Calculated properties

Within rVV10, palladium ditelluride (space group P-3m1, No. 164) is found to have a lowest zone-centre optic mode frequency (negative when imaginary) of 63.67 cm-1. Within DD-r2SCANH, KRbCdFCl3 (space group Imm2, No. 44) is found to have a computed bandgap energy of 7.23 eV. LaGeS (space group P4/nmm, No. 129) was studied in rev-vdW-DF2, where its heat of formation equals -1.51 eV per atom. InS (space group R3m) was studied in optB86b-vdW, where its cell volume per atom equals 26.5 A^3/atom. In the lab, InS (Pnnm) shows a volume of 23.29 Å³/atom (diffraction). Within r2SCAN+SOC, V6Pd2CuAu (space group Amm2, No. 38) (-3% uniaxial strain along [001]) is found to have a density of electronic states g(E) within roughly 0.2 eV on either side of the Fermi level of 0.801 states/eV per atom, a ΔE vs. the undeformed cell of 3.412 meV per atom and a stress along the uniaxial loading direction (positive for tension) of -2.941 GPa. titanium(II) selenide (space group P63/mmc, No. 194) (+1% uniaxial strain along [0001], other dimensions held) was studied in rMS-RPBEl, where its density of electronic states g(E) within roughly 0.2 eV on either side of the Fermi level equals 0.527 states/eV per atom, its average Fermi velocity equals 2.503 10⁵ m/s, its ΔE vs. the undeformed cell equals 1.252 meV per atom and its stress along the uniaxial loading direction (positive for tension) equals 2.439 GPa. Within M06-SX, GaAlTeS (space group P3m1, No. 156) is found to have a computed bandgap energy of 1.69 eV. In2Ga3AsBi4 (space group R3m, No. 160) (on the lattice of In2Al3AsBi4) was studied in DFT-r2SCAN, where its density of electronic states g(E) within roughly 0.2 eV on either side of the Fermi level equals 0.132 states/eV per atom.